## Mn3S4 (space group P-1)
r2SCAN results
volume: 20 Å³ per atom

## LiEuGdS3 (space group C2/m)
r2SCAN results
volume: 22 Å³ per atom

## Ag4Au3Ge (space group Immm)
r2SCAN results
volume: 18 Å³ per atom

## C12H21F2NO3S (space group P21)
r²SCAN+rVV10 results
volume: 9 Å³ per atom

## VWO4 (space group P-1)
r²SCAN+U results
volume: 11 Å³ per atom

## Ba2MgPtO6 (space group Fm-3m)
r2SCAN results
volume: 13 Å³ per atom

## RbUV2O8 (space group P-3m1)
r²SCAN+U results
volume: 19 Å³ per atom

## BaAg2TiSe3S (space group P1)
r²SCAN+rVV10 results
volume: 26 Å³ per atom

## Sn(OH)Cl3·3H2O (space group P21/c)
r²SCAN+rVV10 results
volume: 12 Å³ per atom
experiment: volume 13.15 Å³/atom (diffraction)

## AgCoS2 (space group R3m)
r2SCAN results
volume: 16 Å³ per atom

## Sr3CaPd (space group C2/m)
r2SCAN results
volume: 43 Å³ per atom

## Fe10OF19 (space group Amm2)
r²SCAN+U results
volume: 12 Å³ per atom

## Pd8ZnAs2 (space group Cm)
r2SCAN results
volume: 15 Å³ per atom

## KVAsI6 (space group P312)
r²SCAN+U+rVV10 results
volume: 39 Å³ per atom

## Gd2TeSe2 (space group Immm)
r²SCAN+rVV10 results
volume: 33 Å³ per atom

## LaBi5 (space group Cmmm)
r²SCAN+rVV10 results
volume: 31 Å³ per atom

## La3Ru2Ga7 (space group Cmmm)
r2SCAN results
volume: 22 Å³ per atom

## Cs5Au2Po (space group I4/mcm)
r2SCAN results
volume: 50 Å³ per atom

## C16H18O4 (space group P21/c)
r²SCAN+rVV10 results
volume: 9 Å³ per atom

## CsBe2VF8 (space group R-3)
r²SCAN+U results
volume: 15 Å³ per atom

## RbLuMnS3 (space group Cmcm)
r²SCAN+rVV10 results
volume: 25 Å³ per atom

## Cs3YBi2 (space group Ibam)
r²SCAN+rVV10 results
volume: 51 Å³ per atom

## La6SnS5 (space group C2/m)
r²SCAN+rVV10 results
volume: 27 Å³ per atom

## La16Ni8O33 (space group I-4)
r²SCAN+U results
volume: 13 Å³ per atom

## Ca2RhGa6 (space group C2/m)
r2SCAN results
volume: 19 Å³ per atom

## Sr3BiMnO6 (space group P21/c)
r²SCAN+U results
volume: 15 Å³ per atom

## C13H10Cl2N2O (space group P-1)
r²SCAN+rVV10 results
volume: 10 Å³ per atom

## Ag2RhV2S6 (space group P-1)
r2SCAN results
volume: 20 Å³ per atom

## Mg8Ag2Sn (space group Imm2)
r2SCAN results
volume: 21 Å³ per atom

## Gd2AlGe6 (space group C2/m)
r2SCAN results
volume: 20 Å³ per atom

## Pt2In3 (space group P-3m1)
r2SCAN results
volume: 20 Å³ per atom

## Cs2RbCdF6 (space group Fm-3m)
r2SCAN results
volume: 21 Å³ per atom